PdV5 (C2/m), -0.75% (001) biaxial strain
functional: r²SCAN
lattice constant a: 9.353 Å
lattice constant b: 3.020 Å
lattice constant c: 5.966 Å
density: 7.497 g/cm³
mean distance to the nearest neighbour: 2.548 Å
shortest distance from Pd to its first shell of neighbours: 2.636 Å

PdNi3 (Imm2), no spin
functional: PBEsol
lattice constant a: 2.591 Å
lattice constant b: 8.283 Å
lattice constant c: 4.297 Å
density: 10.17 g/cm³
mean distance to the nearest neighbour: 2.472 Å

Nb2V2TaSi10 (I4/mmm)
functional: r²SCAN
lattice constant a: 3.211 Å
lattice constant c: 40.15 Å
density: 6.011 g/cm³
mean distance to the nearest neighbour: 2.572 Å
shortest distance from V to its first shell of neighbours: 2.549 Å
longest distance from V to its first shell of neighbours: 2.595 Å

Al4Fe5Mn (P4/mmm)
functional: PBEsol
lattice constant a: 2.814 Å
lattice constant c: 14.23 Å
density: 6.511 g/cm³
mean distance to the nearest neighbour: 2.433 Å

Ti2ZrBa3O9 (Pmm2), at 3 GPa
functional: r²SCAN
lattice constant a: 4.056 Å
lattice constant b: 12.04 Å
lattice constant c: 4.117 Å
density: 6.134 g/cm³
mean distance to the nearest neighbour: 2.119 Å

Ga3Al5PAs7 (Pm), -0.8% uniaxial strain along [001]
functional: HSE06
lattice constant a: 6.929 Å
lattice constant b: 4.001 Å
lattice constant c: 13.14 Å
density: 4.162 g/cm³
mean distance to the nearest neighbour: 2.428 Å
shortest distance from P to its first shell of neighbours: 2.371 Å

Zr5VC6 (C2/m)
functional: r²SCAN
lattice constant a: 5.669 Å
lattice constant b: 9.818 Å
lattice constant c: 5.667 Å
density: 6.468 g/cm³
mean distance to the nearest neighbour: 2.269 Å
β of the conventional cell: 109.5 °

Ni3S (C2/m)
functional: r²SCAN
lattice constant a: 7.913 Å
lattice constant b: 3.510 Å
lattice constant c: 6.929 Å
density: 7.394 g/cm³
mean distance to the nearest neighbour: 2.192 Å
β of the conventional cell: 103.7 °

GaBiCl6 (R-3)
functional: HSE06
lattice constant a: 6.375 Å
lattice constant c: 17.40 Å
density: 3.998 g/cm³
mean distance to the nearest neighbour: 2.424 Å

Sn4GaAg3Sr2 (P-4m2)
functional: r²SCAN
lattice constant a: 4.588 Å
lattice constant c: 12.06 Å
density: 6.823 g/cm³
mean distance to the nearest neighbour: 2.919 Å

C8H4N2 (P21/c)
functional: HSE06+D3
lattice constant a: 3.917 Å
lattice constant b: 6.958 Å
lattice constant c: 11.87 Å
density: 1.333 g/cm³
mean distance to the nearest neighbour: 1.147 Å
β of the conventional cell: 99.37 °
experiment: a = 3.868, b = 7.08, c = 12.127 Å (single crystal, 293 K, single-crystal diffraction, on the paper's own axes)

Cr3V3Ge2 (R32)
functional: r²SCAN
lattice constant a: 6.545 Å
lattice constant c: 8.031 Å
density: 7.593 g/cm³
mean distance to the nearest neighbour: 2.383 Å

TaTiO4 (I-4m2), -0.8% (001) biaxial strain
functional: r²SCAN
lattice constant a: 3.879 Å
lattice constant c: 9.963 Å
density: 6.486 g/cm³
mean distance to the nearest neighbour: 1.988 Å
shortest distance from Ta to its first shell of neighbours: 1.981 Å
longest distance from Ta to its first shell of neighbours: 1.992 Å

Ni5Pt4 (I4/mmm)
functional: PBEsol
lattice constant a: 7.805 Å
lattice constant c: 3.716 Å
density: 15.76 g/cm³
mean distance to the nearest neighbour: 2.515 Å
shortest distance from Pt to its first shell of neighbours: 2.500 Å
longest distance from Pt to its first shell of neighbours: 2.805 Å

TaTi3C2N2 (R-3m)
functional: PBEsol
lattice constant a: 3.040 Å
lattice constant c: 29.69 Å
density: 7.894 g/cm³
mean distance to the nearest neighbour: 2.136 Å
shortest distance from Ta to its first shell of neighbours: 2.190 Å
longest distance from Ta to its first shell of neighbours: 2.190 Å

ordered Sn2.5Ge0.5N4 (R-3m)
functional: r²SCAN
lattice constant a: 6.320 Å
lattice constant c: 15.40 Å
density: 7.275 g/cm³
mean distance to the nearest neighbour: 2.081 Å